DFT-r2SCAN run on ZrTa2Zn (P4/nmm) finished: mean atomic volume = 18.2 Å3/atom
r2SCAN+rVV10 run on Bi3NbO5 (P21/c) finished: mean atomic volume = 17.2 Å3/atom
r2SCAN+rVV10 run on copper mercury tin selenide (Cu2Hg2SnSe5) (Cc, #9) finished: mean atomic volume = 25.1 Å3/atom
DFT-r2SCAN run on zinc indium oxide (Zn2InO4) (P2/m, #10) finished: mean atomic volume = 13.1 Å3/atom
DFT-r2SCAN run on magnesium metaborate (MgB2O4) (I422, #97) finished: mean atomic volume = 8.2 Å3/atom
r2SCAN+rVV10 run on Mg2(SO4)S (P2/c, #13) finished: mean atomic volume = 13.7 Å3/atom
DFT-r2SCAN run on Zr3TiMnRuO (F-43m, #216) finished: mean atomic volume = 16.1 Å3/atom
DFT-r2SCAN run on rhodium silicide (RhSi3) (C2/c, #15) finished: mean atomic volume = 14.3 Å3/atom
r2SCAN+rVV10 run on lanthanum vanadium phosphide (LaVP2) (P4/nmm, #129) finished: mean atomic volume = 19.3 Å3/atom
DFT-r2SCAN run on intermetallic Ni9Sn (Cmmm, #65) finished: mean atomic volume = 11.4 Å3/atom
DFT-r2SCAN run on Ga3N2 (P-4m2), no spin finished: mean atomic volume = 13.0 Å3/atom
r2SCAN+rVV10 run on copper gallium antimonide (Cu3Ga2Sb3) (P1, #1) finished: mean atomic volume = 22.2 Å3/atom
DFT-r2SCAN run on barium scandium telluride (Ba2Sc2Te5) (C2/m, #12) finished: mean atomic volume = 34.7 Å3/atom
DFT-r2SCAN run on intermetallic CaNdCo2 (R3m, #160) finished: mean atomic volume = 25.1 Å3/atom
r2SCAN+U run on calcium bismuth gallium oxide (CaBiGaO4) (P21/c, #14), spin polarisation off finished: mean atomic volume = 15.2 Å3/atom
DFT-HSE06 run on Al5Ta2V3O14N2 (P1, #1) finished: mean atomic volume = 9.7 Å3/atom
DFT-r2SCAN run on intermetallic MgNb3Fe8 (P3m1, #156) finished: mean atomic volume = 13.6 Å3/atom
DFT-r2SCAN run on sodium gold hafnium oxide (NaAuHfO3) (C2/m, #12) finished: mean atomic volume = 13.8 Å3/atom
DFT-r2SCAN run on intermetallic V4MnFe2 (Cmmm, #65) finished: mean atomic volume = 12.9 Å3/atom
DFT-r2SCAN run on potassium manganese phosphide (KMnP) (P63/mmc, #194) finished: mean atomic volume = 25.8 Å3/atom [expt.: KMnP (P4/nmm): volume = 23.36 Å³/atom (diffraction)]
optB86b-vdW run on silver bismuth oxide (AgBiO2) (P21/m, #11) finished: mean atomic volume = 17.9 Å3/atom
DFT-r2SCAN run on chromium germanide (Cr2Ge) (P-3m1, #164) finished: mean atomic volume = 15.2 Å3/atom
DFT-r2SCAN run on CoTi2Se4 (C2/m) finished: mean atomic volume = 19.0 Å3/atom
r2SCAN+rVV10 run on Al2RhSe4Br (P21/c), no spin finished: mean atomic volume = 22.4 Å3/atom
DFT-r2SCAN run on Ge2Sb (R-3m, #166) finished: mean atomic volume = 28.2 Å3/atom
DFT-r2SCAN run on lanthanum yttrium silicide (La3Y2Si5) (Cmcm, #63) finished: mean atomic volume = 24.4 Å3/atom
r2SCAN+rVV10 run on HgGe2Bi2 (P21/m) finished: mean atomic volume = 28.7 Å3/atom
r2SCAN+rVV10 run on potassium niobium molybdenum oxide (KNbMoO6) (Cc, #9) finished: mean atomic volume = 15.7 Å3/atom
DFT-r2SCAN run on zirconium boride (Zr5B3) (P-6m2, #187) finished: mean atomic volume = 16.0 Å3/atom
DFT-r2SCAN run on thorium technetium silicide (ThTcSi) (P4/nmm, #129) finished: mean atomic volume = 21.0 Å3/atom
DFT-r2SCAN run on Hf2GeO6 (Pbcn, #60) finished: mean atomic volume = 11.0 Å3/atom
DFT-r2SCAN run on hafnium palladium germanide (Hf3Pd4Ge) (Im-3m, #229) finished: mean atomic volume = 17.5 Å3/atom